| compound | space group | case | expt. | theory | remark | result |
|---|---|---|---|---|---|---|
| ordered Hf0.5Ti0.5O2 | No. 7 | (010) surface plane, 9.4 Å slab | - | DFT (PBEsol) | - | E_vac − E_CBM 4.69 eV |
| InGaAlN3 | No. 8 | (010) surface plane, 9.7 Å slab | - | DFT (PBEsol) | - | E_vac − E_CBM 4.32 eV |
| Si5C3 | No. 1 | neutral vacant Si site (Va_Si) (next to 4 C), 32-site supercell | - | DFT (r2SCAN) | - | DOS near EF (about ±0.4 eV) 0.089 states/eV per atom |
| ordered Hf0.5Zr0.5N | No. 123 | neutral native N interstitial (N_i), 32-site supercell | - | DFT (PBE) | - | DOS near EF (about ±0.4 eV) 0.304 states/eV per atom |
| Ta2Si | No. 140 | (101) surface plane, 5.9 Å slab | - | PET-OMat-S (machine-learned potential) | - | surface energy γ 2.52 J m-2 |
| LaAlO3 | I4/mcm | (100) surface, 5.4 Å film | - | DFT (PBE) | - | E_vac − E_CBM 2.09 eV |
| ordered Hf0.5Zr0.25Ti0.25Si | No. 6 | neutral vacant Hf site (Va_Hf) (site 1 of 2), 32-site supercell | - | DFT (PBEsol) | - | average outward relaxation of the first-neighbor shell around the defect -0.069 Å; greatest distance moved by any host atom 0.102 Å |
| Li2MgTl | No. 225 | Zn replacing Tl (Zn_Tl), 25% Zn-doped | - | DFT (PBE) | doubtful | DOS near EF (about ±0.4 eV) 0.339 states/eV per atom |
| GeCSi6 | No. 8 | (010) surface plane, 5.5 Å slab | - | DFT (PBEsol) | doubtful: the cells may differ in a second way, such as a distortion that only some of them made, so their differences needn't come from the stated change | DOS near EF (about ±0.2 eV) 0.272 states/eV per atom |
| ordered NbAs0.25P0.75 | No. 9 | Ge replacing P (Ge_P) (site 2 of 3), substituted fraction x = 1/12 | - | DFT (PBE) | - | unit-cell edge length a 9.599 Å; unit-cell edge length b 9.599 Å; lattice parameter c 6.223 Å; average nearest-neighbor distance at the 6-coordinate dopant site 2.631 Å; volume change per atom 0.645 % |
| rock-salt ZrN | - | (001) surface plane, 6.8 Å slab | bulk ZrN (NaCl type, Fm-3m): band gap = 0 eV (a metal, no gap) | DFT-LDA | - | computed energy gap 0.00 eV |
| zinc-blende ZnS | No. 216 | (110) surface plane, 9.6 Å slab | bulk ZnS (cubic, F-43m): band gap = 3.8 eV (single crystal) | DFT-LDA | - | computed energy gap 2.14 eV |
| Ba2YInSe5 | No. 36 | - | - | DFT-LDA | doubtful: it includes the strain energy of another functional's geometry | ΔHf -1.64 eV/atom |
| LaSn4 | No. 63 | - | - | DFT (PBE) | - | cell volume per atom 29.0 Å^3/atom |
| HgLi3 | No. 225 | - | volume = 17.65 Å³/atom (diffraction) | SevenNet-l3i5 (machine-learned potential) | - | cell volume per atom 17.6 Å^3/atom |
| Ga3Sc2AlP3N3 | No. 8 | - | - | MACE-MPA-0 (machine-learned potential) | - | G_VRH 35.25 GPa; Young's modulus (Voigt–Reuss–Hill average) 92.97 GPa; highest Gamma-point phonon wavenumber of the calculated cell 516.8 cm^-1; mixing energy relative to Ga3Sc2AlN6 and Ga3Sc2AlP6 in the P31m structure 13.90 meV per atom; Poisson's ratio (Voigt–Reuss–Hill average) 0.319; longitudinal sound velocity vl (polycrystalline) 5.796 km/s |